Crystal & Space group & Case & Functional & Remark & Result & experimental value \\
\hline
loss of one Br atom from adsorbed SiBr3Cl to the surface, forming SiBr2Cl* and Br*, on Si-terminated TaSi2(10-12) & - & - & harmonic transition-state theory on optB88-vdW//rev-vdW-DF2 & the same calculation in rev-vdW-DF2 missed its lab check on barriers & log10(k1/s⁻¹), forward step, T = 200 °C 8.7; log10(k1/s⁻¹), forward step, T = 300 °C 9.4; log10(k1/s⁻¹), forward step, T = 400 °C 9.9; lg(k_rev/s⁻¹) at 300 °C, site-normalised, unit coverages -1.5; log10 γ at 300 °C, γ = reaction probability per gas-surface collision -2.5 & - \\
monoclinic Ga2O3 & - & Zn_Ga center, charge +1, spin 1, on the Ga site with 4 O at a mean 1.84 Å, about Cs symmetry, nucleus: Ga with 4 O at 1.82 to 1.87 Å, 3.22 Å from the atom with the most spin, mean of 2 alike & DD-PBE0 on HSE06 geometries & the isotropic part lacks core polarization & A_iso(⁶⁹Ga) -13.3 MHz; b(⁶⁹Ga) (axial hf term, A∥ = a + 2b) 0.27 MHz & - \\
CHCHCHCHC adsorbate on PtSi(011) with Si termination, indexed with axes b < a < c & - & - & rev-vdW-DF2 & this method missed its lab check; the surface itself rearranges & E_f (vs. CH4(g), H2(g)) 6.03 eV & - \\
gas-phase dissociative ionization e⁻ + GaMe2Ph → GaMePh⁺ + CH3 + 2 e⁻ & - & - & r²SCAN-D4//ωB97X-D3(BJ) & not checked against measurements & thermodynamic threshold (T = 0 K) 8.91 eV & - \\
reaction cyclo[CH(Si)CHCHCHCH]* → (Cp)* + Si* on Si/Ti-terminated C54-TiSi2(131) (axes a < b < c) & - & - & RPBE//rev-vdW-DF2 & not checked against measurements & reaction energy with each species adsorbed separately -0.96 eV & - \\
CuS2 & Pnnm & - & r2SCAN & not checked against measurements & electron-phonon coupling parameter 0.431; transport electron-phonon coupling constant λtr along a 0.503; transport e-ph coupling strength in the b direction, λtr,b 0.454; transport electron-phonon coupling constant λtr along c 0.506; Allen-Dynes logarithmic average phonon frequency 17.3 meV & CuS2 (Pa-3): electron–phonon coupling constant = 0.47 (by McMillan's formula, from Tc and the Debye temperature) \\
hydrogenated amorphous SiCN with 21 atomic percent hydrogen (simulated as Si46N32C26H28) & - & one NH3 molecule, at the migration bottleneck of one glass model, inside a ring with 11 Si, 5 C and 6 N members, centred 1.79 Å from the nearest atom before gas insertion, tightest contact 1.85 Å from guest H to host N & PBE0-D3(BJ) on r²SCAN+rVV10 geometries & not checked against measurements; the glass is a bond-switching model; for the intact gas, which may also react with the glass; counted from a lower form of the glass & overall diffusion barrier along the optimal minimum-energy path (MEP) through the glass, referenced to the lowest-energy site 2.22 eV & - \\
a Ga dangling bond (backed by two As and one O) near the interface of Al2O3 on cation-terminated In0.5Ga0.5As(001) & - & 0.4 Å into the In0.5Ga0.5As from interface 1, the upper cation-terminated (001) face of In0.5Ga0.5As against Al2O3 & TASK & one site in one model; the same calculation in HSE06 failed its lab check on Si and SiC & Et − Ev (+1/0), In0.5Ga0.5As 0.64 eV & - \\